DFT results

[HSE06] ordered Hf1.5Ti0.5CN [P-6m2, no. 187] (remark: without LO-TO splitting): highest zone-center phonon = 749 cm⁻¹
[r²SCAN+D4] AuBiF4 [I4_1/amd, no. 141]: electron effective mass = 1.84 electron masses
[r2SCAN] LaHfRh2 [P4/mmm, no. 123]: resistivity times mean free path, ρλ (in the basal plane) = 11.31 10⁻¹⁶ Ω m², resistivity times mean free path, ρλ (along c) = 10.81 10⁻¹⁶ Ω m²
[PET-OMat-S (machine-learned potential)] MnFe2ZnN [P4/mmm, no. 123], +1% biaxial strain in the (110) plane: energy relative to the unstrained cell = 1.239 meV/atom, mean in-plane stress, positive in tension = 1.807 GPa
[PBEsol] Ge7C [Amm2, no. 38] (remark: without LO-TO splitting): highest zone-center phonon = 525 cm⁻¹
[HSE06] Zr3Pd4Bi4 [I-42m, no. 121]: volume = 24.0 Å³ per atom
[HSE06] ordered Ga0.25Al0.75Sb0.75As0.25 [Pm, no. 6] (remark: doubtful: it includes the strain energy of another functional's geometry): formation energy = -0.32 eV per atom
[r2SCAN] ordered Zn0.6Hg0.4Te [R3m, no. 160], on the lattice of Cd3Hg2Te5: mean distance to the nearest neighbour = 2.787 Å, mean distance from the Zn site to its 4 nearest neighbours = 2.799 Å
[LDA] Cs2TeBr6 [I4/mmm, no. 139]: theoretical band gap = 2.10 eV; vs measured: Cs2TeBr6 (Fm-3m): optical gap 2.68 eV (powder, UV-visible absorption)
[WC] TaMoN2 [P321, no. 150]: density of states within about 0.4 eV of the Fermi level = 0.542 states/eV per atom
[optB86b-vdW] Cu2MoBr6 [R-3, no. 148], -1.2% biaxial strain in the (0001) plane: magnetic moment = 0.22 μB per atom
[PBEsol+SOC] Cu3Au-type MnPt3, +1.6% biaxial strain in the (110) plane: magnetic moment = 1.05 μB per atom; vs measured: unstrained MnPt3 (Pm-3m): saturation moment per atom 1.01 μB
[LDA] HfAl2Mn3 [P4/mmm, no. 123], +5.4% shear strain between [100] and [001]: density of states within about 0.2 eV of the Fermi level = 1.272 states/eV per atom, spin polarisation near the Fermi level = -49.50 %, largest spin moment on one atom = 2.125 μB
[PET-OMAD-S (machine-learned potential)] SnPbGe4 [Imm2]: lowest optical phonon at the zone centre (negative if imaginary) = 32.49 cm⁻¹
[r2SCAN] Mg2CdZnS4 [I-42m]: electron effective mass = 0.23 electron masses
[r²SCAN+rVV10] Fe2Ga2S5 [P-3m1, no. 164], +2.4% uniaxial strain along [11-20] (remark: not the ground state): largest spin moment on one atom = 3.562 μB, energy relative to the unstrained cell = 3.376 meV/atom, uniaxial stress, positive in tension = 2.343 GPa
[r2SCAN] Rb2Cd2SSe2 [C2/m, no. 12] (remark: without LO-TO splitting): highest zone-center phonon = 338 cm⁻¹
[BLYP] ordered MnS0.25Te0.75 [R3m, no. 160] (remark: not the ground state): density of states within about 0.2 eV of the Fermi level = 0.683 states/eV per atom, spin polarisation near the Fermi level = -58.59 %, largest spin moment on one atom = 4.355 μB
[HSE06] In3PtSn8 [Pm-3m, no. 221]: elastic constant C11 = 78.80 GPa, elastic constant C12 = 37.03 GPa, elastic constant C44 = -2.77 GPa
[r2SCAN] ordered Mg0.5Hg0.5Se [P-4m2, no. 115], +2.4% biaxial strain in the (001) plane (remark: without LO-TO splitting): highest zone-center phonon = 277 cm⁻¹
[WC] ScPbIO6 [P312, no. 149] (remark: without LO-TO splitting): highest zone-center phonon = 597 cm⁻¹
[PET-MAD-S 1.6 (machine-learned potential)] TiSi3C4 [R3m, no. 160]: bulk modulus = 197 GPa
[PBEsol] Al4BSb5 [Imm2, no. 44]: longitudinal speed of sound in a polycrystal = 4.782 km/s, transverse speed of sound in a polycrystal = 2.711 km/s, elastic Debye temperature = 300.5 K
[PBEsol] CuAu-type CuInSe2, +1.5% biaxial strain in the (001) plane: volume = 24.4 Å³ per atom; vs measured: unstrained CuInSe2 (I-42d): volume 24.24 Å³/atom (diffraction)